{"compound": "Mg2HfS4", "space_group": "Cmmm", "method": "HSE06", "computed smallest direct band-gap energy Eg,dir [eV]": 2.43, "computed band gap in the presence of spin-orbit coupling [eV]": 2.37}
{"compound": "MgV2O4", "space_group": "I41/a", "method": "r2SCAN+U", "computed smallest direct band-gap energy Eg,dir [eV]": 1.57}
{"compound": "K2PdP2", "space_group": "Cmcm", "method": "HSE06", "computed smallest direct band-gap energy Eg,dir [eV]": 1.90, "computed band gap in the presence of spin-orbit coupling [eV]": 1.78}
{"compound": "CuGeO3", "space_group": "P-62m", "method": "r2SCAN+U+rVV10", "computed smallest direct band-gap energy Eg,dir [eV]": 2.73, "lab value": "CuGeO3 (dehydrated dioptase type, R-3): band gap 3.47 eV (powder, 300 K, UV-VIS reflectance)"}
{"compound": "åkermanite-type Sr2CoSi2O7", "method": "HSE06", "computed smallest direct band-gap energy Eg,dir [eV]": 4.58, "theoretical density [g/cc]": 3.99, "formation energy ΔEcp relative to the most competing phases [meV/atom]": -16}
{"compound": "K8SiTe3F6", "space_group": "Pm-3m", "method": "HSE06", "computed smallest direct band-gap energy Eg,dir [eV]": 3.23, "computed band gap in the presence of spin-orbit coupling [eV]": 2.96, "theoretical density [g/cc]": 2.54, "formation energy ΔEcp relative to the most competing phases [meV/atom]": -3}
{"compound": "RbTlAt4", "space_group": "I4mm", "method": "HSE06", "computed smallest direct band-gap energy Eg,dir [eV]": 1.84}
{"compound": "TlSbO3", "space_group": "Fd-3m", "method": "HSE06", "computed smallest direct band-gap energy Eg,dir [eV]": 1.38, "computed band gap in the presence of spin-orbit coupling [eV]": 0.66}
{"compound": "Bi2O3", "space_group": "I-43d", "method": "r²SCAN", "computed smallest direct band-gap energy Eg,dir [eV]": 3.15, "lab value": "Bi2O3 (β, tetragonal, P-421c): band gap 2.58 eV"}
{"compound": "Hf6O11(CO3)", "space_group": "P-1", "method": "HSE06", "computed smallest direct band-gap energy Eg,dir [eV]": 5.91}
{"compound": "Cu3VTe4", "space_group": "P-43m", "method": "r2SCANh", "computed smallest direct band-gap energy Eg,dir [eV]": 1.44, "computed band gap in the presence of spin-orbit coupling [eV]": 1.15, "theoretical density [g/cc]": 6.03, "formation energy ΔEcp relative to the most competing phases [meV/atom]": 9}
{"compound": "β-BaZn2As2", "method": "HSE06", "computed smallest direct band-gap energy Eg,dir [eV]": 0.76, "computed band gap in the presence of spin-orbit coupling [eV]": 0.22, "lab value": "band gap 0.23 eV (tetragonal ThCr2Si2-type (beta), ceramic, four-probe dc conductivity)"}
{"compound": "Na3SbO", "space_group": "Pnnm", "method": "r2SCAN+rVV10", "computed smallest direct band-gap energy Eg,dir [eV]": 1.29}
{"compound": "NaScHf2S6", "space_group": "P-31m", "method": "HSE06", "computed smallest direct band-gap energy Eg,dir [eV]": 2.95, "computed band gap in the presence of spin-orbit coupling [eV]": 2.25}
{"compound": "RbYThTiO6", "space_group": "P4/nmm", "method": "HSE06", "computed smallest direct band-gap energy Eg,dir [eV]": 3.52}
{"compound": "BaAgO2", "space_group": "Pnma", "method": "HSE06", "computed smallest direct band-gap energy Eg,dir [eV]": 1.28}
{"compound": "CsInS2", "space_group": "C2/c", "method": "HSE06", "computed smallest direct band-gap energy Eg,dir [eV]": 3.28, "theoretical density [g/cc]": 3.97, "formation energy ΔEcp relative to the most competing phases [meV/atom]": -78}
{"compound": "Cs4Li3MgAsTe3", "space_group": "C2/m", "method": "HSE06+D3", "computed smallest direct band-gap energy Eg,dir [eV]": 2.47, "computed band gap in the presence of spin-orbit coupling [eV]": 2.22, "theoretical density [g/cc]": 4.59, "formation energy ΔEcp relative to the most competing phases [meV/atom]": 30}
{"compound": "ZnO", "space_group": "F-43m", "method": "HSE06", "computed smallest direct band-gap energy Eg,dir [eV]": 2.38, "theoretical density [g/cc]": 5.66, "formation energy ΔEcp relative to the most competing phases [meV/atom]": 11, "lab value": "band gap 3.27 eV (zinc blende); ZnO (zincite, P63mc): density 5.67 g/cm³"}
{"compound": "La4Al2O9", "space_group": "P21/c", "method": "HSE06", "computed smallest direct band-gap energy Eg,dir [eV]": 5.77, "computed band gap in the presence of spin-orbit coupling [eV]": 5.74, "theoretical density [g/cc]": 5.30, "formation energy ΔEcp relative to the most competing phases [meV/atom]": -7}
{"compound": "MgAl2HfN4", "space_group": "R-3m", "method": "HSE06", "computed smallest direct band-gap energy Eg,dir [eV]": 3.09, "computed band gap in the presence of spin-orbit coupling [eV]": 2.85}
{"compound": "BaBeSi2S6", "space_group": "I4/mcm", "method": "HSE06", "computed smallest direct band-gap energy Eg,dir [eV]": 4.31}
{"compound": "Ga(OH)2F", "space_group": "Cc", "method": "HSE06", "computed smallest direct band-gap energy Eg,dir [eV]": 5.76, "computed band gap in the presence of spin-orbit coupling [eV]": 5.76}
{"compound": "Hg5Ga6O14", "space_group": "Cmc21", "method": "HSE06", "computed smallest direct band-gap energy Eg,dir [eV]": 1.54}